Computed values

compound	space group	case	expt.	method	remark	result
Ca-doped rocksalt AlN with 18.8% cation substitution and charge-compensating vacancies on 6.25% of the nitrogen sites	-	zero pressure, one Al$_{39}$Ca$_9$N$_{45}$ SQS	-	r²SCAN+rVV10	not checked against measurements	lattice constant a 4.269 Å
layered hexagonal (held flat) AlN with In on 16.7% of the cation sites	-	stress-free, one quasi-random Al40In8N48 cell	-	PBEsol	not checked against measurements	lattice constant a 3.366 Å; lattice constant c 4.333 Å
LiRuGa$_2$	Fm$\bar{3}$m	-	a = 6.077 Å (diffraction)	r2SCAN	-	lattice constant a 6.001 Å
GaN in the sodium chloride structure with Zn occupying 4.17% of the cation positions and O occupying 4.17% of the anion positions	-	zero pressure, one Ga$_{46}$Zn$_2$N$_{46}$O$_2$ SQS	-	r²SCAN+rVV10	not checked against measurements	lattice constant a 4.214 Å
TiO$_2$ in the anatase structure with Ti-site substitution of 1 Sn per 8 f.u.	-	(001) thin film, 0% in-plane biaxial strain, P$\bar{4}$2m, ideal anatase cell setting with a ≤ b	-	r²SCAN+rVV10	not checked against measurements	lattice constant a 3.792 Å; lattice constant b 3.792 Å; lattice constant c 9.702 Å; volume per formula unit 34.88 Å³
layered hexagonal phase of Al$_{0.75}$Sc$_{0.25}$N with a gallium cation fraction of 16.7%, constrained to stay flat	-	lattice-matched in plane to wurtzite (0001), biaxially strained by 0%, one SQS supercell (Al$_{28}$Sc$_{12}$Ga$_8$N$_{48}$)	-	r²SCAN+rVV10	not checked against measurements	lattice constant a 3.228 Å; lattice constant c 4.561 Å
polar o-phase (Pca21) ZrO$_2$ containing uncompensated O vacancies at a site concentration of 1.56%	-	Zr$_{32}$O$_{63}$ cell at its equilibrium lattice parameters	-	r2SCAN	not checked against measurements	lattice constant a 5.284 Å; lattice constant b 5.073 Å; lattice constant c 5.089 Å
Mg-doped rocksalt Al$_{0.75}$Sc$_{0.25}$N with 12.5% cation substitution and charge-compensating vacancies on 4.17% of the nitrogen sites	-	zero pressure, one Al$_{30}$Sc$_{12}$Mg$_6$N$_{46}$ SQS	-	r²SCAN+rVV10	not checked against measurements	lattice constant a 4.215 Å
D022 titanium trialuminide	-	-	a = 3.848, c = 8.596 Å	RPBE	-	lattice constant a 3.875 Å; lattice constant c 8.676 Å
ScNiP	Pnma	axes b < a < c	-	r2SCAN	-	lattice constant a 6.326 Å; lattice constant b 3.730 Å; lattice constant c 7.034 Å
wurtzite ZnO with Li on 25% of the cation sites and B on 25% of the cation sites	-	stress-free, one quasi-random Zn24Li12B12O48 cell	-	r2SCAN	not checked against measurements	lattice constant a 3.076 Å; lattice constant c 4.955 Å
body-centered cubic elemental potassium	-	-	a = 5.321 Å (bcc, 293 K)	RPBE	-	lattice constant a 5.439 Å
layered hexagonal AlN alloyed with Sr and Sn (4.17% and 4.17% of the cation sublattice, respectively), flat layers imposed	-	zero pressure, one Al$_{44}$Sr$_2$Sn$_2$N$_{48}$ SQS	-	r²SCAN+rVV10	not checked against measurements	lattice constant a 3.341 Å; lattice constant c 4.253 Å
rutile TiO2	-	(110) film strained 25% of the way to the lattice of IrO2, space group P42/mnm, the ideal rutile cell's axes a ≤ b	-	r²SCAN+rVV10	not checked against measurements; its symmetry isn't settled; one mode may be slightly unstable	lattice constant a 4.556 Å; lattice constant b 4.556 Å; lattice constant c 3.003 Å; volume per formula unit 31.17 Å³
wurtzite-structure AlN with 41.7% of its cation sites occupied by Sc	-	(0001)-oriented film at -2% biaxial strain, single Al$_{28}$Sc$_{20}$N$_{48}$ special quasirandom structure	-	PBEsol	not checked against measurements	lattice constant a 3.252 Å; lattice constant c 5.095 Å
polar orthorhombic (Pca21) ZrO2 with Sm on 12.5% of the cation sites and compensating vacancies on 3.12% of the O sites	-	stress-free, one quasi-random Zr28Sm4O62 cell	-	r²SCAN+rVV10	not checked against measurements; a more distorted form of the stress-free polar phase is lower	lattice constant a 5.299 Å; lattice constant b 5.117 Å; lattice constant c 5.177 Å
(Zn, Zr)-codoped w-AlN with Zn on 8.33% and Zr on 8.33% of cation sites	-	zero pressure, one Al$_{40}$Zn$_4$Zr$_4$N$_{48}$ SQS	-	HSE06	not checked against measurements	lattice constant a 3.168 Å; lattice constant c 5.006 Å
layered hexagonal AlN (constrained planar) with 8.33% of the cations replaced by La in complete columns along the c axis	-	Al$_{44}$La$_4$N$_{48}$ cell at its equilibrium lattice parameters	-	LDA	not checked against measurements	lattice constant a 3.403 Å; lattice constant c 4.117 Å
rutile-structured TiO$_2$ with Ti-site Ge substitution (4 in 8 f.u.)	-	SQS, no configurational averaging, zero stress, space group: Cm, axes: ideal rutile cell, a ≤ b	-	PBEsol	not checked against measurements	lattice constant a 4.515 Å; lattice constant b 4.515 Å; lattice constant c 2.918 Å; volume per formula unit 29.74 Å³; largest deviation of a cell angle from 90° 0.2 degrees
rutile-type TiO$_2$ with 2 substitutional Ga on the Ti sublattice and 1 vacancy on the O sublattice per 12-formula-unit cell	-	lowest arrangement found, stress-free, space group Pmm2, the ideal rutile cell's axes a ≤ b	-	PBEsol	not checked against measurements; its symmetry isn't settled	lattice constant a 4.594 Å; lattice constant b 4.594 Å; lattice constant c 2.950 Å; volume per formula unit 31.12 Å³; largest deviation of a cell angle from 90° 1.4 degrees
wurtzite GaN with Zn on 8.33% of the cation sites and Zr on 8.33% of the cation sites	-	(0001) film at -2% biaxial strain, one quasi-random Ga40Zn4Zr4N48 cell	-	LDA	not checked against measurements	lattice constant a 3.133 Å; lattice constant c 5.225 Å
Ga-substituted polar orthorhombic ZrO$_2$ with Ga on 6.25% of cation sites and 1.56% of the O sites vacant to compensate it	-	zero pressure, one Zr$_{30}$Ga$_2$O$_{63}$ SQS	-	r²SCAN+rVV10	not checked against measurements	lattice constant a 5.261 Å; lattice constant b 5.051 Å; lattice constant c 5.078 Å
Heusler Pd$_2$HfAl	-	-	a = 6.376 Å (polycrystal, powder XRD)	r2SCAN	the lattice has imaginary phonons at 295 K in one or more functionals	lattice constant a 6.386 Å
rutile TiO2 with 2 Sc for Ti and 1 O vacancy in 8 formula units	-	lowest arrangement found, (110) film at 0% biaxial strain, space group Imm2, the ideal rutile cell's axes a ≤ b	-	r²SCAN+rVV10	not checked against measurements; for one orientation of the dopants	lattice constant a 4.640 Å; lattice constant b 4.640 Å; lattice constant c 3.057 Å; volume per formula unit 32.84 Å³; largest deviation of a cell angle from 90° 3.5 degrees
zinc-blende-type AlN alloyed with Mg and Ta at cation fractions of 33.3% and 16.7%, respectively	-	zero pressure, one Al$_{24}$Mg$_{16}$Ta$_8$N$_{48}$ SQS	-	r²SCAN+rVV10	not checked against measurements	lattice constant a 4.552 Å
sphalerite-type GaN with La occupying 16.7% of the cation sublattice	-	zero pressure, one Ga$_{40}$La$_8$N$_{48}$ SQS	-	r2SCAN	not checked against measurements	lattice constant a 4.672 Å
perovskite CaTiO3 with 5 Zr for Ti in 8 formula units	-	one quasi-random cell, stress-free, space group P1, pseudocubic axes a ≤ b ≤ c	-	LDA	not checked against measurements	lattice constant a 3.885 Å; lattice constant b 3.887 Å; lattice constant c 3.899 Å; volume per formula unit 58.83 Å³; mean bond angle at the anions that join octahedra 146.8 degrees; largest deviation of a cell angle from 90° 2.0 degrees
fluorite-type lanthanum dihydride	-	-	a = 5.669 Å (X-ray powder camera)	r2SCAN	-	lattice constant a 5.668 Å
anatase TiO2 with 1 Al for Ti and 1 Ta for Ti in 16 formula units	-	lowest arrangement found, stress-free, space group Pmm2, the ideal anatase cell's axes a ≤ b	-	r²SCAN+rVV10	not checked against measurements	lattice constant a 3.773 Å; lattice constant b 3.775 Å; lattice constant c 9.537 Å; volume per formula unit 33.97 Å³
(Mg, Si)-codoped w-Al$_{0.75}$Sc$_{0.25}$N with Mg on 4.17% and Si on 4.17% of cation sites	-	zero pressure, one Al$_{32}$Sc$_{12}$Si$_2$Mg$_2$N$_{48}$ SQS	-	LDA	not checked against measurements	lattice constant a 3.206 Å; lattice constant c 4.940 Å
wurtzite GaN with Zn on 4.17% of the cation sites and Sn on 4.17% of the cation sites	-	stress-free, one quasi-random Ga44Zn2Sn2N48 cell	-	r²SCAN+rVV10	not checked against measurements	lattice constant a 3.193 Å; lattice constant c 5.198 Å
Ca+Hf co-substituted rocksalt AlN (cation-site fractions: 25% Ca, 25% Hf)	-	zero pressure, one Al$_{24}$Ca$_{12}$Hf$_{12}$N$_{48}$ SQS	-	PBEsol	not checked against measurements	lattice constant a 4.430 Å